[r²SCAN] tetragonal RbCs2I3 in I4/mmm, No. 139: mass density = 3.59 g/cc, decomposition energy (negative if stable) = 10 meV per atom, cohesive energy (E_coh) = 2.73 eV/atom
[GGA-PBE] MnSeO4 in Cmcm: enthalpy of formation = -0.91 eV/atom
[r2SCAN+rVV10] monoclinic V2CaNaSe4 in P2/m, No. 10, element: Na: E_hull after complete Na extraction = 76 meV per atom
[r2SCAN+rVV10] TiSi2O6 in P-1: cell volume per atom = 12.2 Å3/atom
[r2SCAN+rVV10] monoclinic MnO(OH)·H2O in P2_1, No. 4: mass density = 3.36 g/cc, decomposition energy (negative if stable) = 29 meV per atom, cohesive energy (E_coh) = 4.15 eV/atom
[r²SCAN] orthorhombic Y2Te3 in Fddd, No. 70: mass density = 5.26 g/cc, decomposition energy (negative if stable) = -111 meV per atom, cohesive energy (E_coh) = 4.71 eV/atom
[r2SCAN+rVV10] trigonal VNbCl6 in P-31m, No. 162 (remark: the magnetic order is undecided): maximum local magnetic moment = 2.19 μ_B, magnetisation μ_0M = 0.00 T, FM stabilisation energy against the most favourable competing order = -1 meV per magnetic atom
[r2SCAN+rVV10] NaCl-type SnSe: cell volume per atom = 26.8 Å3/atom [experiment: volume = 27.27 Å³/atom (diffraction)]